B2NP (P3m1) by GFN1-xTB (tight binding) → mean atomic volume 10.0 Å^3/atom
Zn2Hg3SeTe4 (R3m) by Stillinger-Weber (force field) → mean atomic volume 30.2 Å^3/atom
Zn7HgS6Se2 (Cm) by Stillinger-Weber (force field) → mean atomic volume 21.3 Å^3/atom
BePt2Si (Fm-3m) by DFT-PBE → mean atomic volume 13.1 Å^3/atom
SnMgN2 (P3m1) by PET-OMat-S (machine-learned potential) → mean atomic volume 14.5 Å^3/atom
PbGe7 (P3m1) by DFT-PBE → mean atomic volume 26.1 Å^3/atom
ZrTiBa2O6 (P4/mmm), pressurized to 4.5 GPa by rigid-ion Morse (force field) → mean atomic volume 13.5 Å^3/atom
AlIn5P6 (Pm) by DFT-PBE → mean atomic volume 25.4 Å^3/atom
In2Al3P2As3 (R3m), -0.5% biaxial strain in the (11-20) plane by DFT-PBEsol → mean atomic volume 23.7 Å^3/atom
Ge4SSe3 (Pm), -1% biaxial strain in the (001) plane by rev-vdW-DF2 → mean atomic volume 22.6 Å^3/atom
AlScY2N4 (P4mm) by DFT-r2SCAN → mean atomic volume 12.6 Å^3/atom
Cs2GeCl6 (Fm-3m) by MACE-MPA-0 (machine-learned potential) → mean atomic volume 33.5 Å^3/atom; vs expt.: volume 29.56 Å³/atom (diffraction)